DFT results

r2SCAN+rVV10 gives the (100) face of CeZrIn6 (space group P4/mmm) an E_surf of 1.07 J/m2.
r2SCAN predicts that RbIr2Sb2 (space group I4/mmm) has a formation energy of -0.37 eV atom⁻¹.
r2SCAN gives TiTa3Nb3 (space group P2_1/m) an elongation of the Wulff shape of 1.01, a flatness of the Wulff polyhedron of 1.01, an area-weighted mean surface energy from the Wulff construction of 2.35 J/m2, a formation energy of a 5 nm nanoparticle of 0.355 eV atom⁻¹ and a sphericity (Wulff construction) of 0.95.
r2SCAN+rVV10 predicts that CsAg2BiS3 (space group P2_1/c) has a net magnetic moment μ of 0.00 μ_B/atom.
r2SCAN gives ScMnGe (space group P-62m) a lowest formation energy of an AB + BA antisite defect pair of 1.52 eV.
HSE06 predicts that Cs2TaNiTe4 (space group C2/c) has a calculated smallest valence-to-conduction band separation at the same k-point of 1.98 eV and a calculated energy gap including spin-orbit interaction of 1.95 eV.
r2SCAN+rVV10 gives ordered Hg0.2Cd0.8Te (space group R3m) a calculated bandgap of 0.61 eV. When Hg0.2Cd0.8Te (alloy, F-43m) is measured, the band gap is 1.05 eV (300 K, optical transmission).
r2SCAN+rVV10 gives Na2SnSe3 (space group P2_1/c) a formation energy of -0.93 eV atom⁻¹.
the study of doping limits (r2SCAN+rVV10, against HSE06's band edges) gives CuGaSiSe4 (space group I-4) an n-type Fermi-level pinning position below the conduction band edge of 1.24 eV and a lowest Fermi level attainable by p-type doping, referenced to the VBM of 0.23 eV.
r2SCAN+rVV10 predicts that LiY2Zn16 (space group R3m) has a formation energy of -0.29 eV atom⁻¹.
r2SCAN predicts that the (10-1) surface of Nb10C7 (space group C2/m) has an E_surf of 2.20 J/m2.
r2SCAN predicts that Li3Bi3Si2O10 (space group Pc) has a G of 35 GPa and an E of 83 GPa.
HSE06 gives Ca2ZrO4 (space group Pbam) a calculated smallest valence-to-conduction band separation at the same k-point of 5.47 eV and a calculated energy gap including spin-orbit interaction of 5.46 eV.
the study of doping limits (r2SCAN+rVV10, against HSE06's band edges) predicts that ZnHfN2 (space group P3m1) has an n-type Fermi-level pinning position below the conduction band edge of 1.13 eV and a lowest Fermi level attainable by p-type doping, referenced to the VBM of 1.13 eV.
r2SCAN gives ScFeAl (space group Amm2) a B0 of 103 GPa.
r2SCAN gives LaFeRhSi2 (space group P4/nmm) a ρ_calc of 6.77 g/cm3, a formation energy with respect to competing phases of 17 meV atom⁻¹, a cohesive energy of 5.49 eV atom⁻¹ and a DOS(EF) of 0.39 per eV per atom.
r2SCAN predicts that MnIr2 (space group Immm) has a formation energy of -0.23 eV atom⁻¹.
r2SCAN gives InAl7Ta16O48 (space group Fmmm) a volume of 10.9 Å³/atom.
r2SCAN gives TaNb2Ru3 (space group Pmma) a volume of 15.8 Å³/atom.
r2SCAN predicts that Ti3Al7 (space group Cmmm) has a volume of 15.6 Å³/atom.
r2SCAN+rVV10 gives Ag3ZnAl2 (space group Pmmn) an elongation of the Wulff shape of 1.22, a flatness of the Wulff polyhedron of 1.01, a relative area of the most exposed facet family in the Wulff construction of 32 %, an area-weighted mean surface energy from the Wulff construction of 1.129 J/m2, a formation energy of a 5 nm nanoparticle of 0.106 eV atom⁻¹ and a sphericity (Wulff construction) of 0.92.
r2SCAN predicts that LuNi4As (space group Cmmm) has a volume of 13.4 Å³/atom.
r2SCAN+U predicts that low-temperature trivanadium pentoxide has a calculated bandgap of 0.56 eV. Experiment gives it an optical gap of 0.62 eV (298 K).
r2SCAN predicts that SrBi2O6 (space group P-31m) has a ρ_calc of 6.91 g/cm3, a formation energy with respect to competing phases of 22 meV atom⁻¹ and a cohesive energy of 4.06 eV atom⁻¹.
r2SCAN gives CaPt4Ga2 (space group P4_2/mnm) a formation energy of -0.83 eV atom⁻¹.
r2SCAN predicts that olivine-type NaGdGeO4 has a ρ_calc of 5.28 g/cm3, a formation energy with respect to competing phases of -31 meV atom⁻¹ and a cohesive energy of 5.54 eV atom⁻¹.
HSE06 gives Cd2Sn2SbP3 (space group C2) a calculated bandgap of 0.80 eV.
r2SCAN predicts that RhGe15Te8Se8 (space group P1) has a net magnetic moment μ of 0.00 μ_B/atom.
r2SCAN gives the (010) face of strontium pyrotantalate (space group Cmc2_1) an E_ads(H2O) on a metal or metalloid ion of -0.78 eV, an E_ads(CO) on a metal or metalloid ion of -0.25 eV and an E_ads(CO) − E_ads(H2O) on a metal or metalloid ion of 0.53 eV.
r2SCAN+rVV10 gives the (100) face of Ti4Hg2N (space group Fd-3m) an E_surf of 1.66 J/m2.
r2SCAN gives ThCu2Ge2 (space group C2/m) a G of 66 GPa and an E of 168 GPa.
HSEsol predicts that Ag18MnN6Se5O18 (space group P1) has a volume of 14.5 Å³/atom.